How well do first-principles methods describe LuAuGe (P63mc)?

Lattice constant a. Calculations give 4.382 Å with GGA-PBEsol, 4.448 Å with GGA-PBE and 4.347 Å with LDA. Measurements give 4.378 Å (X-ray diffraction) and 4.377 Å (single crystal, 295 K, single-crystal X-ray diffraction).

Lattice constant c. Calculations give 6.952 Å with LDA, 7.17 Å with GGA-PBE and 7.023 Å with GGA-PBEsol. Experiment gives 7.114 Å (X-ray diffraction) and 7.117 Å (single crystal, 295 K, single-crystal X-ray diffraction).

Resistivity at 300 K. Calculations give 69.08 μΩ cm with GGA-PBEsol. In the lab it is 90 μΩ cm (polycrystal, 300 K).

Volume. Calculations give 21.11 Å³/atom with RPBE, 20.53 Å³/atom with optB88-vdW, 19.93 Å³/atom with r²SCAN, 20.53 Å³/atom with PW91, 20.27 Å³/atom with PET-OMat-S (machine-learned potential), 19.3 Å³/atom with SCAN, 20.24 Å³/atom with MACE-MPA-0 (machine-learned potential), 18.96 Å³/atom with LDA, 20.44 Å³/atom with GGA-PBE, 19.44 Å³/atom with AM05, 19.49 Å³/atom with PET-OMAD-S (machine-learned potential), 19.46 Å³/atom with GGA-PBEsol, 20.03 Å³/atom with rev-vdW-DF2 and 20.38 Å³/atom with SevenNet-0 (machine-learned potential). Measurements give 19.68 Å³/atom (diffraction).

Debye temperature. Calculations give 245 K with r²SCAN. Measurements give 247 K (calorimetric, T^3 term of the low-temperature specific heat).